DFT results

compound, symmetry, case, expt., theory, result
α-cristobalite germanium(IV) oxide, -, ε_biax = -0.8% in the (001) plane, -, LDA, total energy per atom referenced to zero strain 0.172 meV per atom; half-trace of the in-plane stress tensor (compression negative) -0.257 GPa
fcc Ca, Fm-3m, at 2 GPa, "Ca (Fm-3m) at ambient pressure: volume = 43.93 Å³/atom (298 K, diffraction)", LDA, atomic volume 34 Å³ per atom